DFT results

compound	symmetry	case	method	remark	volume per atom [A^3/atom]	expt.
CaPbTi2O6	P4/mmm, No. 123	-	PET-MAD-S 1.6 (machine-learned potential)	-	11.8	-
R8 Ge	-	-	Tersoff (force field)	-	20.9	Ge (Fd-3m): volume 22.64 Å³/atom (298 K, diffraction)
Mo3SnS4Se4	Pmm2, No. 25	-	GFN1-xTB (tight binding)	doubtful: it relaxed to a cell whose proportions differ from the given one's by over 8%	19.1	-
TiSi	Cmmm, No. 65	-3% biaxial strain parallel to (001)	DFT-PBE	-	14.1	-
Hg4ZnSe5	R3m, No. 160	under uniaxial strain of -2% in the [0001] direction	MACE-MPA-0 (machine-learned potential)	-	29.3	-
HfZr2O6	I4/mmm	at 3 GPa	DFT-PBE	-	11.0	-
AgAu	R-3m	-	PET-OMat-S (machine-learned potential)	-	17.8	-
Cs4CdNi3F12	R-3m, No. 166	+2.4% biaxial strain parallel to (0001)	PET-OMat-S+D3(BJ) (machine-learned potential)	-	17.6	unstrained Cs4CdNi3F12 (R-3m): volume 16.70 Å³/atom (diffraction)